Al4Ni3Ag (P-4m2) by DFT (PBEsol) => volume 13.2 Å3/atom
VFeRhPt (Pmmm), 3 GPa by DFT (PBEsol) (remark: doubtful) => volume 13.0 Å3/atom
WAlCu (I4mm) by vdW-DF-cx => volume 14.0 Å3/atom
Cs3NiO2 (P42/mnm) by mBEEF => volume 29.3 Å3/atom
Ba8Cu3Au3Zn2 (P1) by DFT (r2SCAN) => volume 34.1 Å3/atom
Bi4As2Se3 (P-3m1) by rev-vdW-DF2 => volume 28.1 Å3/atom
Mg5ZnSe3Te3 (P3m1), -0.75% biaxial strain in the (11-20) plane by PET-MAD-S 1.6 (machine-learned potential) => volume 28.9 Å3/atom
rutile SnO2 (P42/mnm) by DFT (r2SCAN) => volume 12.1 Å3/atom [expt.: volume 11.92 Å³/atom (diffraction)]
TlNa4Cl5 (Immm) by DFT (r2SCAN) => volume 24.7 Å3/atom
Nb8Te3 (R-3m) by r2SCAN+rVV10 => volume 19.7 Å3/atom
Ge7Se6Te (C2/m), 3 GPa by DFT (PBEsol) => volume 21.2 Å3/atom
Pb3ZnS4 (P-43m) by DFT (r2SCAN) => volume 31.0 Å3/atom
Cu3AsS4 (P-43m), -1% biaxial strain in the (111) plane by DFT (PBEsol) => volume 17.7 Å3/atom [expt.: unstrained Cu3AsS4 (Pmn21): volume 18.46 Å³/atom (diffraction)]
CsPbSiO3F (P-6m2) by WC => volume 19.8 Å3/atom
ordered In0.8Ga0.2Sb (R-3m), 2 GPa by PET-OMat-S (machine-learned potential) (remark: doubtful: it relaxed to a cell whose proportions differ from the given one's by over 8%) => volume 26.8 Å3/atom
ordered GeWS1.5Se2.5 (P3m1) by rev-vdW-DF2 => volume 20.6 Å3/atom